DFT results

At the Boltzmann equation in r2SCAN level, BaCaCoN2 (C2/m) (remark: without scattering by spins) shows a r2SCAN Boltzmann-transport lattice thermal conductivity anisotropy (highest/lowest direction) at 300 K of 1.71, a minimum principal component of κph(300 K) from the BTE at the r²SCAN level of 3.52 W m⁻¹ K⁻¹ and an average lattice thermal conductivity at 300 K from the Boltzmann transport equation with r2SCAN of 4.84 W m⁻¹ K⁻¹.

At the Boltzmann equation in r2SCAN level, monoclinic Zn₃SeS₂ (Cc) shows a r2SCAN Boltzmann-transport lattice thermal conductivity anisotropy (highest/lowest direction) at 300 K of 1.16, a minimum principal component of κph(300 K) from the BTE at the r²SCAN level of 16.58 W m⁻¹ K⁻¹, a mean phonon Γ/ω at 300 K (r2SCAN BTE) of 1.48 % and an avg. lattice thermal conductivity (LTC) at 300 K with the r2SCAN meta-GGA of 17.9 W m⁻¹ K⁻¹.

At the Boltzmann equation in r2SCAN level, tetragonal SnLa₂O (P4/nmm) (remark: without scattering by electrons; metallic, and in good metals electrons carry most of the heat; the lattice part leaves out scattering by electrons, so may be too high) shows a r2SCAN Boltzmann-transport lattice thermal conductivity anisotropy (highest/lowest direction) at 300 K of 2.46, a minimum principal component of κph(300 K) from the BTE at the r²SCAN level of 3.27 W m⁻¹ K⁻¹ and an avg. lattice thermal conductivity (LTC) at 300 K with the r2SCAN meta-GGA of 6.47 W m⁻¹ K⁻¹.

According to Boltzmann equation in r2SCAN+rVV10, cubic CdHg₃Te₄ (P-43m) (remark: without scattering by electrons) has a r2SCAN Boltzmann-transport lattice thermal conductivity anisotropy (highest/lowest direction) at 300 K of 1.00, a minimum principal component of κph(300 K) from the BTE at the r²SCAN level of 0.57 W m⁻¹ K⁻¹ and a mean phonon thermal conductivity κph at 300 K calculated using r2SCAN with van der Waals corrections of 0.57 W m⁻¹ K⁻¹.

According to Boltzmann equation in r2SCAN+rVV10, tetragonal Hg₅Tl₂Te₈ (I-4m2) (remark: without scattering by electrons) has a r2SCAN Boltzmann-transport lattice thermal conductivity anisotropy (highest/lowest direction) at 300 K of 1.05, a minimum principal component of κph(300 K) from the BTE at the r²SCAN level of 0.46 W m⁻¹ K⁻¹ and a mean phonon thermal conductivity κph at 300 K calculated using r2SCAN with van der Waals corrections of 0.472 W m⁻¹ K⁻¹.

According to Boltzmann equation in r2SCAN+rVV10, cubic Al₈As₇P (F-43m) has a r2SCAN Boltzmann-transport lattice thermal conductivity anisotropy (highest/lowest direction) at 300 K of 1.00, a minimum principal component of κph(300 K) from the BTE at the r²SCAN level of 64.57 W m⁻¹ K⁻¹, a mean phonon Γ/ω at 300 K (r2SCAN BTE) of 0.29 % and a mean phonon thermal conductivity κph at 300 K calculated using r2SCAN with van der Waals corrections of 64.6 W m⁻¹ K⁻¹.

At the Boltzmann equation in r2SCAN level, monoclinic TiMnCa₂O₆ (P2₁/c) (remark: without scattering by spins) shows a r2SCAN Boltzmann-transport lattice thermal conductivity anisotropy (highest/lowest direction) at 300 K of 1.11, a minimum principal component of κph(300 K) from the BTE at the r²SCAN level of 6.61 W m⁻¹ K⁻¹ and an avg. lattice thermal conductivity (LTC) at 300 K with the r2SCAN meta-GGA of 6.87 W m⁻¹ K⁻¹.

According to Boltzmann equation in r2SCAN, monoclinic Al₇BN₈ (Cm) has a r2SCAN Boltzmann-transport lattice thermal conductivity anisotropy (highest/lowest direction) at 300 K of 1.23, a minimum principal component of κph(300 K) from the BTE at the r²SCAN level of 47.08 W m⁻¹ K⁻¹, a mean phonon Γ/ω at 300 K (r2SCAN BTE) of 0.60 % and an avg. lattice thermal conductivity (LTC) at 300 K with the r2SCAN meta-GGA of 50.9 W m⁻¹ K⁻¹.

At the Boltzmann equation in r2SCAN level, tetragonal Hg₄MgTe₅ (I-4m2) (remark: without scattering by electrons) shows a r2SCAN Boltzmann-transport lattice thermal conductivity anisotropy (highest/lowest direction) at 300 K of 1.32, a minimum principal component of κph(300 K) from the BTE at the r²SCAN level of 0.60 W m⁻¹ K⁻¹ and an average lattice thermal conductivity at 300 K from the Boltzmann transport equation with r2SCAN of 0.72 W m⁻¹ K⁻¹.

According to Boltzmann equation in r2SCAN, tetragonal SnCoCu₂S₄ (I-42m) (remark: without scattering by spins) has a r2SCAN Boltzmann-transport lattice thermal conductivity anisotropy (highest/lowest direction) at 300 K of 1.09, a minimum principal component of κph(300 K) from the BTE at the r²SCAN level of 9.61 W m⁻¹ K⁻¹ and an avg. lattice thermal conductivity (LTC) at 300 K with the r2SCAN meta-GGA of 10.22 W m⁻¹ K⁻¹. As measured, it has a thermal conductivity of 4.2 W/(m K) (polycrystal, 97% dense, 298 K, laser flash with Dulong-Petit heat capacity).

According to Boltzmann equation in r2SCAN, BiTiRuO6 (P312) (remark: without scattering by spins) has a r2SCAN Boltzmann-transport lattice thermal conductivity anisotropy (highest/lowest direction) at 300 K of 1.32, a minimum principal component of κph(300 K) from the BTE at the r²SCAN level of 2.30 W m⁻¹ K⁻¹ and an avg. lattice thermal conductivity (LTC) at 300 K with the r2SCAN meta-GGA of 2.8 W m⁻¹ K⁻¹.

At the Boltzmann equation in r2SCAN+rVV10 level, InGa7Sb8 (F-43m) shows a r2SCAN Boltzmann-transport lattice thermal conductivity anisotropy (highest/lowest direction) at 300 K of 1.00, a minimum principal component of κph(300 K) from the BTE at the r²SCAN level of 21.10 W m⁻¹ K⁻¹, a mean phonon Γ/ω at 300 K (r2SCAN BTE) of 0.54 % and a mean phonon thermal conductivity κph at 300 K calculated using r2SCAN with van der Waals corrections of 21.1 W m⁻¹ K⁻¹. Experimentally, Ga0.875In0.125Sb (alloy, F-43m) has a thermal conductivity of 0.08 W/(cm K) (polycrystal, 300 K).